AlCu (C2/m) by LDA => density of states within about 0.2 eV of the Fermi energy 0.345 states/eV per atom
epsilon-iron monosilicide, (0 0 1)-oriented surface, 4.4 Å film by optB86b-vdW (remark: doubtful: it includes the strain energy of another functional's geometry) => surface formation energy 2.73 J/m2
MgZn3Sn2Ge2N8 (P1) by PBE => average volume per atom 12.9 Å3/atom
hübnerite (manganese tungstate) by PBEsol+U => max. atomic spin moment ms 4.569 μ_B; vs expt.: ordered moment = 4.42 μB (for Mn)
ThCr2B6 (Immm) by r²SCAN+rVV10 => E_form -0.57 eV atom⁻¹
InGaSbAs (Pm) by PBE => mixing energy relative to InGaSb2 and InGaAs2 in the R3m structure 24.72 meV atom⁻¹
Hf2Nb3WN6 (P3m1), vanadium dopant on a W site, 1 in 4 by PBE (remark: doubtful: the average over energy may be far from the value at the Fermi level itself, and can even change the other way) => density of states within about 0.4 eV of the Fermi energy 0.332 states/eV per atom
orthorhombic platinum silicide, (0 1 0)-oriented surface, 5.4 Å film by PBE => workfunction 4.85 eV; vs expt.: PtSi (Pnma): work function = 5.4 eV (approximate mid-value of reported values)
Y4Sc2InGaN8 (Cm) by PBEsol => mean nearest-neighbour (NN) distance of indium for a coordination number of 6 2.380 Å, mean nearest-neighbour (NN) distance of gallium for a coordination number of 6 2.322 Å
Mg6SbAs3 (Cm) by PBE => mass density 3.559 g cm⁻³, avg. NN distance rNN 2.696 Å, lattice parameter a 15.64 Å, length of lattice vector b 4.318 Å, cell length c 7.699 Å, cell angle beta (conventional cell) 118.0 degrees
Cd2SSe (P3m1), (11-20)-oriented surface, 6.3 Å film by HSE06@PBE => IP 6.53 eV
hexagonal Pd2Ge (P-62m) by PBEsol => density of states within about 0.2 eV of the Fermi energy 0.219 states/eV per atom
W2SSeTe2 (P3m1) by PBE0@PBE => theoretical widest gap in the density of states around EF 1.588 eV, theoretical HOMO-LUMO gap 1.588 eV
α-molybdenum diboride, V(B)^{×} center, 24-atom cell, B-rich by r²SCAN+rVV10 (remark: doubtful: it includes the strain energy of another functional's geometry) => formation energy E_f -0.36 eV
In, (001) film, about 7 Å thick, with Sn for the outermost In by PBEsol (remark: doubtful) => density of states within about 0.2 eV of the Fermi energy 0.298 states/eV per atom
PdNi3GeSi (P2_1/m), (0 1 0)-oriented surface, 5.6 Å film by MACE-MPA-0 (machine-learned potential) => surface formation energy 1.74 J/m2
WMo3S6Se2 (Pm) by PBE (remark: doubtful: it includes the strain energy of another functional's geometry) => E_form -0.82 eV atom⁻¹
cuprite (cuprous oxide) by r²SCAN => average volume per atom 12.9 Å3/atom; vs expt.: volume = 12.96 Å³/atom (diffraction)
MgZnSe2, (11-20) film, about 8 Å thick, with O for the outermost Se by HSE06@PBE => theoretical Eg 3.23 eV
D03 Fe3Ga (Fm-3m) by PBEsol => average volume per atom 11.4 Å3/atom; vs expt.: Fe3Ga (Pm-3m): volume = 12.45 Å³/atom (diffraction)
Hf4ZrSe10 (C2/m) by vdW-DF-C09 => theoretical Eg 0.44 eV
TiHfCN (R3m) by optB88-vdW => density of states within about 0.4 eV of the Fermi energy 0.308 states/eV per atom
TaWMoP3 (Cm), C(P) center (next to 1 Mo, 3 Ta and 2 W), 11.1% C by vdW-DF-C09 => density of states within about 0.4 eV of the Fermi energy 0.406 states/eV per atom
Cd4HgTe5 (Cm) by PBE0@PBE => theoretical widest gap in the density of states around EF 1.473 eV, theoretical HOMO-LUMO gap 1.473 eV; vs expt.: Cd4HgTe5 (alloy, F-43m): band gap = 1.05 eV (300 K, optical transmission)
LuYO3 (P3m1), (11-20) surface, 7.2 Å film by BLYP (remark: doubtful: it includes the strain energy of another functional's geometry) => surface formation energy 1.29 J/m2
Mg3P2 (magnesium phosphide) (P-3m1), (11-20)-oriented surface, 12.4 Å film by PBE => IP 4.29 eV
PbTe (lead telluride) (Fm-3m), (1 1 0)-oriented surface, 9.0 Å film by RPBE => IP 4.36 eV; vs expt.: PbTe (Fm-3m): ionisation energy = 5 eV (photoemission threshold)
Fe12SnPbBi2 (P-6m2) by PET-OMat-S (machine-learned potential) => arithmetic mean of the Voigt and Reuss shear moduli 42.19 GPa, Hill-averaged Young's modulus 108.0 GPa, elastic tensor component C11 116.7 GPa, elastic tensor component C12 52.58 GPa, elastic tensor component C13 57.73 GPa, elastic tensor component C33 183.7 GPa
MgCd2Se3 (P63mc), (10-10) surface, 7.5 Å film by PBE => IP 5.83 eV
TiSe2 (titanium diselenide), vanadium dopant on a Ti site in a sheet, 1 in 12 by MACE-MPA-0 (machine-learned potential) => substitutional energy 1.28 eV
TiNb3Li4 (Im-3m) by SevenNet-0 (machine-learned potential) => arithmetic mean of the Voigt and Reuss shear moduli 22.09 GPa, Hill-averaged Young's modulus 60.63 GPa, largest normal-mode wavenumber at the simulation cell's Brillouin-zone center 455.2 cm⁻¹
TiWO5 (Pmn2_1) by r²SCAN => theoretical direct band gap 2.192 eV